formula; symmetry; system; method; remark; result; lab value
Al4InGa3N8; P-4; -; DFT-PBE; -; calculated band gap Eg 2.27 eV; -
wurtzite AlN(10-10) surface; -; film 13.6 angstroms in thickness; DFT-PBE; -; E_surf 2.12 J/m^2; -
CdZnPF(11-20) surface; P-6m2; film 8.1 angstroms in thickness; DFT (r2SCAN); -; ionization potential (IP) 5.32 eV; -
AlSb(110) surface; F-43m; film 13.1 angstroms in thickness; vdW-DF-C09; -; EA 4.04 eV; electron affinity 3.6 eV (single crystal, (110) face, 300 K)
Sb; Fm-3m; -; DFT-PBE; -; volume per atom 27.5 A^3/atom; volume 24.49 Å³/atom (diffraction)
WSSe; -; neutral vacancy on the sulfur sublattice in a sheet, 36-atom supercell; DFT-PBE; doubtful; ionization potential (IP) 5.68 eV; -
Al2CS; R3m; -; DFT-PBE; -; "lattice parameter a 3.460 Å; unit-cell parameter c 18.23 Å"; -
Pb3SiC2; -; 2D slab; DFT (r2SCAN); -; density of states within about 0.4 eV of the Fermi energy 0.285 states/eV per atom; -
HfZrO4; P21/c; -; DFT-PBEsol; -; volume per atom 12.5 A^3/atom; -
epsilon-CoSi(001) surface; -; film 4.4 angstroms in thickness; SevenNet-0+D3(BJ) (machine-learned potential); -; E_surf 2.23 J/m^2; -
CoCrS2Br2; -; sheet; DFT-PBEsol; doubtful; work function Φ 5.50 eV; -
Sn4SeS3; Pm-3m; -; DFT-PBEsol; doubtful: the cell and its end members may not have kept one structure; mixing enthalpy with respect to Fm-3m SnSe and Fm-3m SnS 11.04 meV/atom; -
Mg4ZnO5; -; (100) film, about 13 Å thick ({211} on the underlying cubic axes), with Ca for the outermost Mg; DFT-PBEsol; -; calculated smallest valence-to-conduction band gap at the same k-point 0.582 eV; -
Hf2SSe2Te; P3m1; antimony substitutional on tellurium, 1/4 substitution; r²SCAN+D3(BJ); -; "lattice parameter a 3.742 Å; unit-cell parameter c 12.69 Å; average nearest-neighbor distance at the 3-coordinate dopant site 2.928 Å; relative variation of the volume per atom -0.652 %"; -
Hf2ZrTiSi4; Pm; -; DFT (r2SCAN); -; density of states within about 0.4 eV of the Fermi energy 0.303 states/eV per atom; -
Co2AlSi2(0001) surface; P-3m1; film 9.3 angstroms in thickness; DFT-PBE; -; work function Φ 4.84 eV; -
Ca2Sn(001) surface; Pnma; film 19.2 angstroms in thickness; r²SCAN+rVV10; doubtful: it includes the strain energy of another functional's geometry; E_surf 1.19 J/m^2; -
CuCdAsBr; -; neutral vacancy on the copper sublattice in a sheet, 36-atom supercell; DFT-PBEsol; -; "out-of-plane distance between the outermost atoms 4.203 Å; average displacement of first-nearest-neighbor atoms away from the defect site -0.647 Å; maximum change in position of a host atom 0.648 Å"; -
ScTaO4; Cmc2_1; -; DFT (LDA); doubtful: it includes the strain energy of another functional's geometry; formation energy per atom -3.41 eV atom⁻¹; -
Cd2SnO4; Pbam; (010) surface, 9.9 Å film; DFT-PBE; -; ionization potential (IP) 5.90 eV; -
Ga5AlN3P3; P3m1; C substituting for N (next to 4 Ga), 1 in 12; DFT (r2SCAN); -; calculated energy separation between the highest filled and lowest empty states 0.000 eV; -
ZrSnHf4O12; I222; -; DFT-PBEsol; -; formation energy per atom -2.84 eV atom⁻¹; -
Bi3Sb; Cm; -; DFT-PBE; -; volume per atom 35.6 A^3/atom; -
delta′-Ti2N; -; neutral oxygen interstitial, 30-atom supercell; DFT-PBEsol; -; maximum change in position of a host atom 0.057 Å; -
Sb2Se3; -; neutral vacancy on the selenium sublattice (3-fold site) in a sheet, Se-rich limit, 35-atom supercell; DFT-PBEsol; -; energy of formation 1.31 eV; -
GaB2As3; P3m1; Si substituting for B (site 1 of 2), 1 in 8; DFT (r2SCAN); doubtful; "total magnetization of the cell 0.432 μ_B; highest spin moment of any atom 0.024 μ_B"; -
NbZrN2; P-6m2; carbon substitutional on nitrogen, 1/18 substitution; DFT-PBEsol; -; density of states within about 0.4 eV of the Fermi energy 0.379 states/eV per atom; -
GaAl2As2Sb; Cm; -; PET-OMAD-S (machine-learned potential); -; Debye temperature (elastic) 316.4 K; -
SnGeSi3; R3m; neutral vacancy on the silicon sublattice (site 1 of 6), 30-atom supercell; DFT (r2SCAN); -; density of states within about 0.4 eV of the Fermi energy 0.166 states/eV per atom; -
C11b NbSi2(001) surface; I4/mmm; film 8.2 angstroms in thickness; DFT-PBE; doubtful: it includes the strain energy of another functional's geometry; E_surf 1.79 J/m^2; -
Ni; -; (0001)-cut slab, thickness of about 10 Å, with substitution of the outermost Ni by Co; DFT-PBEsol; -; net spin moment 1.09 μB/atom; -
HfTa2C3; C2/m; N substituting for C (site 1 of 2), 1 in 15; DFT (r2SCAN); -; "lattice parameter a 5.521 Å; cell parameter along the b axis 9.576 Å; unit-cell parameter c 3.192 Å; average nearest-neighbor distance at the 6-coordinate dopant site 2.289 Å; relative variation of the volume per atom -0.234 %"; -